AgNi6S8 (space group R-3) by r2SCAN → a-axis length 9.049 Å, cell length c 10.19 Å
AlGa3NP3 (space group Pmm2), In_Ga defect (site 3 of 3), 1 out of 12 by PBEsol → calculated largest energy gap near the Fermi level 0.710 eV, calculated ε(lowest unoccupied) − ε(highest occupied) 0.710 eV
Ga2Mn3Zn2 (space group C2/m), neutral V_Ga defect, 28-atom host supercell, chemical potentials taken from the elemental phases by PBEsol → defect formation energy 2.2 eV
In4Ir3Rh (space group I4/mmm) by r2SCAN → volume 17 Å³/atom
AgBr3Rb (space group I4/m), neutral V_Rb defect, 30-atom host supercell, chemical potentials taken from the elemental phases by MACE-MPA-0 (machine-learned potential) → defect formation energy 4.2 eV
Al2GaMgZn (space group I4mm), Hg_Al defect, 1 out of 10 by LDA (remark: doubtful: it includes the strain energy of another functional's geometry) → energy of substitution 0.1 eV
AsBiS3 (0 0 1) (space group Pnma), film 6.5 angstroms in thickness by r2SCAN+rVV10 → VBM depth below vacuum 6.0 eV
Ba8CuPd3 (space group R-3m), Pt_Pd defect, 1 out of 6 by SOGGA → density of states N(E) averaged over approximately EF ± 0.4 eV 0.757 states/eV per atom
2H delafossite AlCuO2 (10-10), film 7.4 angstroms in thickness by PBEsol+U → CBM depth below vacuum 3.5 eV
CdP2 (space group Pna21), Li substituting for P (site 1 of 2), 1 in 16 by PBEsol → calculated largest energy gap near the Fermi level 0.690 eV, calculated ε(lowest unoccupied) − ε(highest occupied) 0.690 eV [experiment: undoped CdP2 (P43212): band gap 2.02 eV (single crystal, 293 K)]
ordered ZnSe0.5Te0.5 (space group I-42d), Bi_Te defect, 1 out of 8 by r2SCAN+D3(BJ)+SOC → calculated largest energy gap near the Fermi level 1.117 eV, calculated ε(lowest unoccupied) − ε(highest occupied) 0.000 eV [experiment: undoped ZnSe0.5Te0.5 (alloy, F-43m): band gap 2.3 eV]
Ca4Ir (space group Pm-3m), neutral V_Ir defect, Ca-rich environment, 40 atoms per supercell by mBEEF (remark: doubtful: it includes the strain energy of another functional's geometry) → defect formation energy -0.3 eV
AgY3Zn2 (1 1 0) (space group P4/mmm), film 7.5 angstroms in thickness by r2SCAN+D3(BJ) → surface formation energy 1.4 J/m^2
Ga2MgPt2Zn2 (11-20) (space group R-3m), film 8.6 angstroms in thickness by BEEF-vdW → WF 4.6 eV
D022 TaAl3 (space group I4/mmm), Bi substituting for Al (site 1 of 2), 1 in 27 by BEEF-vdW → density of states N(E) averaged over approximately EF ± 0.4 eV 0.287 states/eV per atom
Au3MgZn4 (0 1 0) (space group C2/m), film 5.5 angstroms in thickness by HSE06 → calculated electronic band gap 0.0 eV